First-principles data

Compound, Symmetry, System, Theory, Result, observed
WNbIrPt, Pmm2, -, MACE-MPA-0 (machine-learned potential), lowest zone-center optical phonon frequency (negative if imaginary) 74.55 cm⁻¹, -
Ru4CeP12, Im-3, at 6 GPa, LDA, lowest zone-center optical phonon frequency (negative if imaginary) 94.87 cm⁻¹, -
ZnSi2O5, Cmcm, -, SevenNet-l3i5 (machine-learned potential), lowest zone-center optical phonon frequency (negative if imaginary) 96.01 cm⁻¹, -
BVO4, Cmmm, -, SevenNet-0 (machine-learned potential), lowest zone-center optical phonon frequency (negative if imaginary) -618.3 cm⁻¹, -
zircon ThGeO4, -, "-3% uniaxial strain along [100], other dimensions held", r²SCAN, lowest zone-center optical phonon frequency (negative if imaginary) 66.71 cm⁻¹; average high-frequency dielectric constant 3.730; mean long-wavelength refractive index 1.931, "unstrained ThGeO4 (I41/amd): refractive index = 1.954 (at 589 nm, along c, polarizing microscope)"
Mg2HgSeTe2, Imm2, -, PET-MAD-S 1.6+D3(BJ) (machine-learned potential), lowest zone-center optical phonon frequency (negative if imaginary) 24.33 cm⁻¹, -
AlGa3As4, P-4m2, -, PET-OMAD-S (machine-learned potential), lowest zone-center optical phonon frequency (negative if imaginary) 63.52 cm⁻¹, -
Ba3Zr2HfO9, P-3m1, -, SevenNet-l3i5 (machine-learned potential), lowest zone-center optical phonon frequency (negative if imaginary) 80.97 cm⁻¹, -
W2AlCuO8, C2/c, -, PET-OMat-S (machine-learned potential), lowest zone-center optical phonon frequency (negative if imaginary) 83.69 cm⁻¹, -
alpha-Hg3S2Cl2, -, at 2 GPa, PET-OMAD-S (machine-learned potential), lowest zone-center optical phonon frequency (negative if imaginary) 26.94 cm⁻¹, -
HfZrO4, I-4m2, -, GGA-PBE, lowest zone-center optical phonon frequency (negative if imaginary) 127.1 cm⁻¹; average high-frequency dielectric constant 4.258, -
ZB InAs, -, +1.5% uniaxial strain along [111], r²SCAN+D4, lowest zone-center optical phonon frequency (negative if imaginary) 208.5 cm⁻¹, -